Calculated properties

monoclinic silver hafnium fluoride (Ag3HfF7) (Cm, monoclinic), under uniaxial strain of +1.2% in the [100] direction
functional: PBEsol
energy relative to the unstrained structure: 0.305 meV/atom
uniaxial tensile stress (negative in compression): 0.439 GPa

orthorhombic MnPd3Ag4 intermetallic (Immm, orthorhombic), AFM stacking of FM (001) layers
functional: PBEsol
average DOS within approximately ±0.4 eV of the Fermi level: 0.337 states/eV per atom
max. atomic spin moment ms: 3.935 μ_B
total energy relative to the ferromagnetically initialized calculation: -24.32 meV per Mn atom

TiTe3Se (Ama2)
functional: SevenNet-l3i5 (machine-learned potential)
average volume per atom: 29.4 Å3/atom

orthorhombic potassium sodium manganese oxide (KNa2MnO3) (Pnma, orthorhombic)
functional: r²SCAN
max. atomic spin moment ms: 3.660 μ_B

Cu2NbVO6 (R3), -4.5% uniaxial strain along [0001], other dimensions held
functional: EV93
remark: doubtful
directionally averaged hole effective mass (harmonic mean): 2.925 m0

monoclinic ordered Sn0.25Si0.75Se2 (C2, monoclinic)
functional: MACE-MPA-0 (machine-learned potential)
average volume per atom: 28.9 Å3/atom

orthorhombic Y2CrTeO8 (Cmmm, orthorhombic)
functional: r²SCAN
magnetic moment per atom: 0.17 Bohr magnetons per atom

trigonal ordered In0.5Al0.5P (P3m1, trigonal)
functional: HSE06@PBE
calculated E_gap: 2.04 eV
lab value: In0.5Al0.5P (alloy, F-43m): smallest direct gap = 2.69 eV (film, 5 K)